CaBr2 (C2/c) was studied in r²SCAN+rVV10, where its calculated bandgap energy equals 5.0 eV.
Within r²SCAN, UMoC (R-3m) is found to have a calculated bandgap energy of 0.0 eV.
Within HSE06, beta-tellurium(VI) oxide is found to have a calculated bandgap energy of 3.0 eV. When TeO3 (R-3c) is measured, the band gap is 3.25 eV (VF3-type rhombohedral (phase I, beta-TeO3), powder).
monoclinic MgO₂Ti (Cm, no. 8) (nonmagnetic calculation) was studied in r²SCANh, where its calculated bandgap energy equals 0.8 eV.
Within HSE06, tetragonal MgNi₂Sb₂Ti (I-42d, no. 122) is found to have a calculated bandgap energy of 0.5 eV. Experimentally, MgNi2Sb2Ti (alloy, F-43m) has a band gap of 0.22 eV (thermal activation of electrical conductivity).
Within r²SCAN+D4, tetragonal germanium monoarsenide (I4mm, no. 107) is found to have a calculated bandgap energy of 0.0 eV. When GeAs (monoclinic layered, C2/m) is measured, the band gap is 0.8 eV (single crystal, 77 K, scanning tunnelling spectroscopy).
Within HSE06, rhombohedral Au₃S₂Tl (R-3m, no. 166) is found to have a calculated bandgap energy of 1.1 eV.
jalpaite (Ag₃CuS₂) was studied in r²SCAN, where its calculated bandgap energy equals 0.5 eV. Experiment gives it a band gap of 1.05 eV (tetragonal, 298 K, direct, approximate value).
IrCu3H6 (P6322) was studied in HSE06, where its calculated bandgap energy equals 2.5 eV.
tetragonal Ba₄O₁₁Ta₂Zn₂ (I4/mmm, no. 139) was studied in HSE06, where its calculated bandgap energy equals 4.5 eV.
cubic CRu₃Ta (Pm-3m, no. 221) was studied in r²SCAN, where its calculated bandgap energy equals 0.0 eV.
Within DD-r²SCANH with spin-orbit coupling, triclinic HLu₂NbO₆ (P-1, no. 2) is found to have a calculated bandgap energy of 5.9 eV.